When Li$_2$O$_3$Si in Cmc2$_1$ is calculated with PW91, the mean atomic volume is 10.2 Å3/atom. Experiment gives it a volume of 9.84 Å³/atom (diffraction).
We ran Vashishta (force field) on WZ InP and found that its mean atomic volume is 25.8 Å3/atom. Experimentally, InP (F-43m) has a volume of 25.27 Å³/atom (diffraction).
When Al$_4$Ni in R$\bar{3}$m is calculated with MACE-MPA-0 (machine-learned potential), the mean atomic volume is 14.9 Å3/atom.
When As$_3$Ga$_3$InP in Amm2 is calculated with GFN1-xTB (tight binding), the mean atomic volume is 24.0 Å3/atom.
We ran PET-MAD-S 1.6 (machine-learned potential) on stannite CdCu$_2$GeSe$_4$ and found that its mean atomic volume is 23.2 Å3/atom.
We ran MACE-MPA-0 (machine-learned potential) on Mo$_3$W in C2/m and found that its mean atomic volume is 15.8 Å3/atom.
We ran MACE-MPA-0+D3(BJ) (machine-learned potential) on GeN$_2$OSi in Cm and found that its mean atomic volume is 12.8 Å3/atom.
When CoFe$_2$ in Fmmm is calculated with MEAM (force field), the mean atomic volume is 11.5 Å3/atom.
When B$_4$NbZr in Pmmm is calculated with PBE, the mean atomic volume is 9.8 Å3/atom.
When MgZnO2 in Cmmm is calculated with rigid-ion Morse (force field), the mean atomic volume is 12.4 Å3/atom.
When CdSe$_4$Zn$_3$ in P$\bar{4}$3m is calculated with PET-OMAD-S+D3(BJ) (machine-learned potential), the mean atomic volume is 23.0 Å3/atom.
We ran r2SCAN on chalcopyrite GaLiTe$_2$ and found that its mean atomic volume is 30.0 Å3/atom.
We ran PBEsol on HfTi$_2$ in P$\bar{6}$m2 and found that its mean atomic volume is 18.1 Å3/atom.
When CdHgS2 in P3m1 is calculated with Stillinger-Weber (force field), the mean atomic volume is 25.0 Å3/atom.
We ran r2SCAN on C$_5$Ge$_3$PbSi$_4$Sn$_3$ in Pm and found that its mean atomic volume is 17.3 Å3/atom.
We ran optB88-vdW on Pb2SSe in R-3m and found that its mean atomic volume is 28.2 Å3/atom.